formula & space group & system & method & remark & result & experiment \\
\hline
VNb$_2$CN$_2$ & #187 & - & PBE & doubtful: it includes the strain energy of another functional's geometry & formation energy per atom -0.80 eV/atom & - \\
B1 TiC & - & - & PBE & - & density of states N(E) averaged over approximately E$_F$ ± 0.2 eV 0.150 states/eV per atom; mean Fermi speed 5.697 10⁵ m/s; Hill shear modulus 178.9 GPa; isotropic Young's modulus in the Voigt–Reuss–Hill (VRH) scheme 434.6 GPa; c$_{11}$ 514.6 GPa; c$_{12}$ 123.5 GPa & shear modulus = 182 GPa (cubic, polycrystal, 293 K), Young's modulus = 448 GPa (bulk value), C11 = 500 GPa, C12 = 113 GPa (cubic, single crystal, 298 K) \\
HfTi3O8 & C222 & -1% biaxial strain in the (001) plane & GFN1-xTB (tight binding) & doubtful & direction-averaged hole mass m$_h$ (harmonic mean) 3.334 mₑ & - \\
Mn$_2$ZnS$_3$ & #12 & Immm-type ordering & optB88-vdW & not the ground state & net magnetization 1.41 Bohr magnetons per atom & - \\
γ-LiAlO$_2$ & - & - & LDA & - & mean atomic volume 10.1 Å^3/atom & volume = 10.52 Å³/atom (diffraction) \\
In3P2As & I-4m2 & - & PBEsol & - & computed smallest direct gap 0.322 eV & - \\
CuCrTaO$_4$ & #91 & - & r2SCAN & - & net magnetization 0.00 Bohr magnetons per atom & - \\
RbLiClBr & #160 & - & RPBE & - & mean atomic volume 31.0 Å^3/atom & - \\
Hf$_2$Ti$_2$NbN$_5$ & #160 & under biaxial strain of -0.5% in the (0001) plane & PET-OMat-S (machine-learned potential) & - & mean atomic volume 10.7 Å^3/atom & - \\
LiCuVO4 & Imma & -3% biaxial strain in the (010) plane & PBEsol & - & longest O bond length in the first coordination shell 2.061 angstrom & - \\
MgSnO3 & C2/m & - & PBE & - & computed VBM–CBM gap 1.55 eV & MgSnO3 (phase not stated): optical gap = 3.38 eV (film, direct allowed, spray-deposited from 1:1 Mg:Sn solution, annealed at 500 C, Tauc plot) \\
PbGe3Si2N8 & Pm & -3.6% uniaxial strain along [010], other dimensions held & PW91 & doubtful & direction-averaged hole mass m$_h$ (harmonic mean) 1.835 mₑ & - \\
W3HfS8 & P-6m2 & - & r²SCAN+rVV10 & doubtful: it includes the strain energy of another functional's geometry & formation energy per atom -1.07 eV/atom & - \\
InAlP$_2$ & #115 & +1% strain applied along the [001] axis & revPBE+D3(BJ) & - & mean atomic volume 22.3 Å^3/atom & - \\
Ge$_3$Si$_3$N$_8$ & #6 & under biaxial strain of +1.6% in the (010) plane & PET-MAD-S 1.6 (machine-learned potential) & - & mean atomic volume 11.6 Å^3/atom & - \\
Sn2SeTe & Cm & -0.75% uniaxial strain along [001] & PBEsol & - & mean atomic volume 28.5 Å^3/atom & - \\